1. orthorhombic B3AlP4 (space group Amm2, No. 38): DFT-LDA volume 13.4 Å^3/atom
2. NaPdTl2F6 (space group I4/mmm): SOGGA volume 15.5 Å^3/atom
3. SiO2 (space group P6322), -1% uniaxial strain along [1-100]: MACE-MPA-0 (machine-learned potential) volume 16.1 Å^3/atom; vs expt.: unstrained SiO2 (P3121): volume = 12.62 Å³/atom (diffraction)
4. tetragonal LiLuO2 (space group I41/amd, No. 141), (110) in-plane biaxial strain of +1.5%: HSE volume 12.3 Å^3/atom
5. tetragonal SrIn2S4 (space group I422, No. 97): HSE volume 26.4 Å^3/atom; vs expt.: SrIn2S4 (Fddd): volume = 25.66 Å³/atom (diffraction)
6. magnesiochromite (MgCr2O4): PET-OMat-S (machine-learned potential) (remark: not the ground state) volume 10.9 Å^3/atom; vs expt.: volume = 10.33 Å³/atom (diffraction)
7. triclinic K2Sb2SSe3 (space group P1, No. 1): SevenNet-l3i5 (machine-learned potential) volume 34.2 Å^3/atom
8. C4H4N8 (space group P21/c): SevenNet-l3i5+D3(BJ) (machine-learned potential) (remark: doubtful: it relaxed to a cell whose proportions differ from the given one's by over 8%) volume 10.0 Å^3/atom; vs expt.: volume = 10.52 Å³/atom (293 K, diffraction)